First-principles data

Calculations on monoclinic Pb₅PdCs₃Te (space group P2₁/m) with r²SCAN+rVV10 yield a V/N of 41 Å³/atom.
Calculations on triclinic Na₄P₂O₇ (space group P1) with DFT (r2SCAN) yield a heat of formation of -2.4 eV atom⁻¹. Measurements on Na4P2O7 (P212121) find a formation enthalpy of -3188 kJ/mol (298 K).
With r²SCAN+rVV10, we obtain for tetragonal InAgBaP₂ (space group I4̄m2) a total magnetic moment per atom of 0.0 μ_B/atom.
With r²SCAN+rVV10, we obtain for CdTeO3 (space group R-3) a shear elastic modulus of 23 GPa and an E of 57 GPa.
With r²SCAN linear response, we obtain for Cr(SeO3)2 (space group P21/c) (transition: Curie) a Weiss temperature from linear-response exchange parameters of 130 K, a linear-response magnon bandwidth W of 64 meV and a D_sw (linear response) of 132 meV Å².
With r²SCAN+rVV10, we obtain for tetragonal Mg₃BaTe₄ (space group I4̄2m) a heat of formation of -1.2 eV atom⁻¹.
Calculations on hexagonal BiBO₃ (space group P6₃22) with DFT (r2SCAN) yield a V/N of 13 Å³/atom. When BiBO3 (P21/c) is measured, the volume is 13.07 Å³/atom (diffraction).
Calculations on tetragonal In₃Ca₂ (space group P4/mbm) with DFT (r2SCAN) yield a bulk elastic modulus of 39 GPa.